{"compound": "La2BiAlO6", "space_group": "P4/mmm", "method": "PBEsol", "mean atomic volume [Å^3/atom]": 14}
{"compound": "Ba2 Ca1 Ir1 O6", "space_group": "#225", "system": "+0.8% uniaxial strain along [001]", "method": "PBE", "remark": "not the ground state", "mean atomic volume [Å^3/atom]": 15, "measured": "unstrained Ba2 Ca1 Ir1 O6 (Fm-3m): volume = 14.63 Å³/atom (298 K, diffraction)"}